Computed values

We ran r²SCAN on CrNi2Si3 [Pmc21] and found that its lightness (L*) is 73, its color coordinate a* is 0.00, its b* is 2 and its C* (CIELAB color) is 2.

We ran r²SCAN on Y3RhIr2Al2Sn [Amm2, no. 38] and found that its ρλ figure of merit along the worst transport axis is 38.0 ×10⁻¹⁶ Ω m².

We ran HSE on CsTe2O6 [R-3m, no. 166] and found that its theoretical band gap is 1.53 eV. When CsTe2O6 (R-3m) is measured, the band gap is 1.36 eV (powder, diffuse reflectance).

When Pt2Bi2Te [P2_1/m, no. 11] is calculated with r²SCAN+rVV10, the formation energy is -0.23 eV atom⁻¹.

When L12 Fe3Ga is calculated with r²SCAN, the shear modulus G is 62.0 GPa, the E-modulus is 166 GPa, the Poisson ratio (ν) is 0.34, the calculated density is 8.16 g/cc, the incompressibility K is 175 GPa and the universal anisotropy index A^U is 6.3.

When K5TeO6 [C2/m, no. 12] is calculated with r²SCAN, the Te-5s N(E_F) per eV per Te atom is 0.00, the Te-5p N(E_F) per eV per Te atom is 0.001 and the O-2p N(E_F) per eV per O atom is 1.44.

We ran r²SCAN on Na2EuSiO4 [I-42m, no. 121] and found that its cell volume per atom is 13.0 Å³ per atom.

When TlTmTe2 [R-3m, no. 166] is calculated with r²SCAN+rVV10, the effective mass of holes in the a–b plane is 0.29 m₀ and the m_h* along c is 0.15 m₀.